Calculated properties

When cubic SrTiO3 (Pm-3m) is calculated with r2SCAN0, the calculated direct gap E<sub>g</sub>,dir is 4.797 eV. Experiment gives it a smallest direct gap of 3.75 eV (cubic perovskite).

When ordered Mg<sub>0.5</sub>Zn<sub>0.5</sub>O (R-3m, No. 166) is calculated with GW (G0W0 from PBE), the calculated direct gap E<sub>g</sub>,dir is 4.937 eV. As measured, Mg0.5Zn0.5O (alloy, P63mc) has a band gap of 4.5 eV (film).

We ran HSE06 hybrid DFT on ordered Si<sub>0.5</sub>Ge<sub>0.375</sub>Sn<sub>0.125</sub> (Pm, No. 6) (ε<sub>biax</sub> = +2% in the (001) plane, all other strains zero) (remark: doubtful: the step to a band edge, which was taken from another method's bands, may not hold here) and found that its calculated direct gap E<sub>g</sub>,dir is 0.733 eV.

We ran r2SCAN+rVV10 on Mo2 S2 Se1 Te1 (P3m1, No. 156) (remark: doubtful: the gap is so narrow that the bands may be crossed or inverted) and found that its calculated direct gap E<sub>g</sub>,dir is 0.275 eV.